DFT results

r2SCAN+U predicts that monoclinic NaTiMoO4 (P2/m) has a net magnetization of 0.00 Bohr magnetons per atom.

HSE06 predicts that As2OI4 (P-1) has a theoretical smallest direct band-gap energy Eg,dir of 2.57 eV.

rev-vdW-DF2 gives tetragonal CaIF (P4/nmm) a heat of formation of -2.89 eV atom⁻¹.

r²SCAN gives monoclinic Na3ZrF6 (C2/m) a net magnetization of 0.00 Bohr magnetons per atom.

HSE06 gives orthorhombic Cs2P3 (Fmmm) a theoretical electronic band gap of 1.37 eV.

HSE06 predicts that rhombohedral K2BiScTe4 (R-3m) has a heat of formation of -1.06 eV atom⁻¹.

PBE gives double perovskite Sr2MgTeO6 (I4/m) a theoretical electronic band gap of 2.45 eV.

r²SCAN predicts that orthorhombic Sc2Mn3Ge (Ama2) has a net magnetization of 0.00 Bohr magnetons per atom.

an independent-particle absorption spectrum (r2SCAN+rVV10, shifted to HSE06's gap) predicts that rhombohedral CdPt(BO3)2 (R-3) (gap: HSE06, wavelength: 589, thickness: 500) has a theoretical absorption onset relative to the band gap of 0.07 eV, a spread of the absorption onset energy E_onset between polarisations of 0.05 eV, an α(589 nm) of 0.00 per μm, a theoretical maximum solar cell efficiency for a film 500 nm thick of 0.0 % and an Abbe number of 22.1.

r²SCAN predicts that tetragonal Fe7CoN (I-4m2) has a heat of formation of -0.07 eV atom⁻¹.

HSE06 gives TlSe-type TlInTe2 a theoretical electronic band gap of 0.94 eV. Experimentally, it has a band gap of 0.86 eV (indirect).

r2SCAN+rVV10 predicts that orthorhombic HBO2 (Pna2_1) has a net magnetization of 0.00 Bohr magnetons per atom.

r2SCAN+U gives tetragonal CsCoO2 (I-42d) a cell volume per atom of 17.9 Å3/atom.

r2SCAN+U linear response gives Mn15V2O20 (P-4) (transition: Curie) a Weiss temperature from linear-response exchange parameters of -870 K.

r²SCAN gives LiBePO4 (P21/c) a net magnetization of 0.00 Bohr magnetons per atom.

r2SCAN+U predicts that trigonal SrCo2TeO6 (P-31c) has a cell volume per atom of 13.9 Å3/atom.

PBE gives HgSe (Pa-3) a cell volume per atom of 27.8 Å3/atom. Experimentally, HgSe (F-43m) has a volume of 27.98 Å³/atom (diffraction).

PBE predicts that hexagonal UPd3Be2 (P6/mmm) has a density ρ of 10.63 g/cm^3, a formation energy with respect to competing phases of 89 meV/atom, an atomization energy per atom of 4.56 eV atom⁻¹ and an electronic density of states at the Fermi level N(EF) of 0.89 per eV per atom.

r²SCAN predicts that orthorhombic LiSiON (Iba2) has a net magnetization of 0.00 Bohr magnetons per atom.

r²SCAN gives tetragonal CmTlPb2Po4 (I-4m2) a theoretical electronic band gap of 0.23 eV.

HSEsol gives hexagonal NaGeCl3 (P6_3) a theoretical smallest direct band-gap energy Eg,dir of 4.78 eV, a density ρ of 2.43 g/cm^3 and a formation energy with respect to competing phases of 42 meV/atom.

rev-vdW-DF2 gives TaNbS4 (P-6m2) a cell volume per atom of 19.0 Å3/atom.

r2SCAN+D4 gives triclinic BiXeF9 (P-1) a net magnetization of 0.00 Bohr magnetons per atom.

r²SCAN gives CsRbAgAu (F-43m) a density ρ of 5.61 g/cm^3, a formation energy with respect to competing phases of 100 meV/atom, an atomization energy per atom of 2.02 eV atom⁻¹ and an electronic density of states at the Fermi level N(EF) of 0.00 per eV per atom.

PBE gives monoclinic K3Eu2TaO6 (C2/m) a cell volume per atom of 16.4 Å3/atom.

HSE06 predicts that monoclinic CrV2SbO8 (C2/m) has a theoretical electronic band gap of 2.29 eV.

r2SCAN+rVV10 gives triclinic Tl3CdSbO5 (P-1) a cell volume per atom of 17.6 Å3/atom.

r²SCAN predicts that tetragonal BaHg2Sn2 (I4/mmm) has a heat of formation of -0.45 eV atom⁻¹.

HSE06 gives PbZrO4 (I41/a) a theoretical smallest direct band-gap energy Eg,dir of 2.97 eV.

r²SCAN gives defect chalcopyrite HgAl2S4 a r2SCAN electronic dielectric constant of 5.26.

r²SCAN predicts that CsTiO2 (Fd-3m) has a net magnetization of 0.24 Bohr magnetons per atom.

r²SCAN predicts that Cs2Rb5CuF9 (C2/m) has a maximum local magnetic moment of 0.70 Bohr magnetons, a magnetisation μ0M of 0.00 T and an energy advantage of parallel spin alignment over the best alternative arrangement of -87.2 meV per magnetic atom.